Compound  Space group  System  Theory  Remark  Result  experiment
rhombohedral potassium niobate  -  -  GGA-PBEsol  -  cell volume per atom 12.8 Å3/atom  KNbO3 (P4mm): volume = 12.98 Å³/atom (diffraction)
In<sub>3</sub>PAs<sub>2</sub>  P3m1  under uniaxial strain of -2% in the [0001] direction  HSE  doubtful: the step to a band edge, which was taken from another method's bands, may not hold here  calculated minimum direct band gap 0.222 eV  unstrained In3PAs2 (alloy, F-43m): band gap = 0.7 eV (0 K, transmission edge and photoluminescence)
HfTa<sub>2</sub>Nb<sub>3</sub>C<sub>6</sub>  Cm  biaxially strained by +1.5% in the (100) plane  GGA-PBE  -  mean density of states in a window of roughly ±0.4 eV centred on E<sub>F</sub> 0.324 states/eV per atom  -
In<sub>2</sub>SeS  -  ultrathin sheet, biaxially strained in plane by -1.5%  GGA-PBEsol  -  m<sub>e</sub>* 0.22 m₀  -
NaLiNb<sub>2</sub>O<sub>6</sub>  R3  -  GGA-PBE  -  ρ<sub>calc</sub> 4.390 g cm⁻³; mean NN distance 1.960 Å; lattice constant a 5.398 Å; cell parameter along the c axis 14.02 Å; mean bond length between the Na site and its 12 nearest neighbours 2.807 Å  -
α-LiH<sub>2</sub>N  -  -  GGA-PBEsol  -  harmonic mean of the directional hole effective masses 3.887 m₀  -
Cd<sub>3</sub>GaN  Pm-3m  -  PET-OMat-S (machine-learned potential)  -  Voigt–Reuss–Hill shear modulus 9.48 GPa; E<sub>Hill</sub> 27.11 GPa; C<sub>11</sub> 76.21 GPa; C<sub>12</sub> 57.99 GPa; C<sub>44</sub> 9.74 GPa; Poisson's ratio (Voigt–Reuss–Hill average) 0.429  -
WMoO<sub>4</sub>  P-6m2  -  PBE+D3(BJ)  -  m<sub>e</sub>* 0.65 m₀  -
NbTi<sub>3</sub>O<sub>8</sub>  Cmmm  -  r²SCAN  doubtful  mean density of states in a window of roughly ±0.4 eV centred on E<sub>F</sub> 0.355 states/eV per atom  -
Ca3P4  Fdd2  -  PBE+D3(BJ)  doubtful  m<sub>e</sub>* 0.46 m₀  -
PbZnSSe  P3m1  -  HSE06@PBE  -  calculated minimum direct band gap 1.616 eV  -
NbRh  P4/mmm  -  GGA-PBEsol  -  ρ<sub>0λ</sub> within the basal plane 5.876 10⁻¹⁶ Ω m²; ρλ along the c-axis 5.679 10⁻¹⁶ Ω m²  -